crystal, space group, functional, remark, result, measured
BaC6, P63/mmc, r²SCAN+rVV10, -, ρ 4.09 g/cc; atomization energy per atom 7.09 eV atom⁻¹; electronic density of states at the Fermi level N(EF) 0.21 per eV per atom, -
"cadmium-doped GaSe with a dopant concentration of 10^17.56 cm⁻³, grown at 900 °C with anion share 0.84 and a hydrogen partial pressure of 10^−2.5 bar", -, VASP (PBEsol), -, log₁₀(p/cm⁻³) 17.11; log10 of the compensating charge concentration in cm⁻³ 17.28; solute supersaturation Δμ -0.301 eV, -
"35% AlAs-alloyed GaAs:Be (N_Be = 10^19 cm⁻³, T_growth = 875 °C, anion share = 0.6)", -, HSE (33% exact exchange) defect energies in mass action, -, solute supersaturation Δμ -0.354 eV, -
Pt/Rh(111) at +1% strain, -, VASP (RPBE), -, mean d-band energy -2.32 eV; lowest energy of exchange with the subsurface layer 0.29 eV; OH scaling-relation residual 0.11 eV; ORR overpotential 0.520 V; HER overpotential η_HER 0.02 V, -
Mn₂Ba₂O₅, Pbam, "a learned potential, on a structure that the potential relaxed and DFT didn't", -, "MLIP-relaxed volume (no DFT relaxation) 13.89 Å³/atom; MLFF formation energy E_form of the MLFF-optimised structure without DFT re-optimisation -2.568 eV atom⁻¹; MLIP energy above competing phases (MLIP-relaxed structure, no DFT relaxation) 8 meV/atom", -
NbCu₃Te₂S₂, Cmm2, r2SCAN, -, ρ 5.33 g/cc; energy above the convex hull of competing phases 11 meV/atom; atomization energy per atom 4.11 eV atom⁻¹, -
wurtzite GaP, P63mc, r²SCAN+rVV10, -, volume per atom 20.1 Å³/atom, GaP (F-43m): volume = 20.24 Å³/atom (diffraction)
ZnAg₂Br₄, Fddd, r²SCAN+D4, -, ρ 5.05 g/cc; energy above the convex hull of competing phases 39 meV/atom, -
"400 °C-annealed InAs with a GaAs content of 47% and cadmium doping of 10^18.5 cm⁻³ (growth conditions: 600 °C, anion share 0.6, 10^−1 bar hydrogen)", -, VASP (PBEsol with hybrid band edges), "in holes, at the solubility limit", log10 of the doping limit in cm⁻³ 18.67, -
(101) CuAl2-type RhZr₂ surface, -, PBE, -, surface energy γ 1.71 J m⁻², -
cation-first In₄PAs₃/AlIn₃As₄ at +0.5% strain with Ge–Ge pairs, -, our DFT code (LDA), positive if it keeps its carrier in the second material, VBO 0.228 eV; conduction band offset (CBO) -0.519 eV, -
Ta2Sb, P4/nmm, r2SCAN, -, enthalpy of formation -0.12 eV atom⁻¹, -
Ta₄ZrB₁₀, P6/mmm, r2SCAN, -, volume per atom 9.3 Å³/atom, -
Tb2Ni3Be3, Amm2, PBEsol, -, ρ 7.69 g/cc; electronic density of states at the Fermi level N(EF) 0.61 per eV per atom, -
Mg–P in Ga35In1N36, -, HSE06 momentum matrix elements and transition energies, -, radiative capture coefficient for electrons 0.838 10⁻¹³ cm³/s, -
"ZnTe doped to 10^17.05 cm⁻³ with phosphorus, grown at 900 °C in 10^0 bar of hydrogen with the anion chemical potential a fraction 0.4 of the way from the anion-poor to the anion-rich limit, and subsequently annealed at 400 °C", -, HSE (33% exchange) defect energies with mass action, an upper limit, log10 of the compensating charge concentration in cm⁻³ 12, -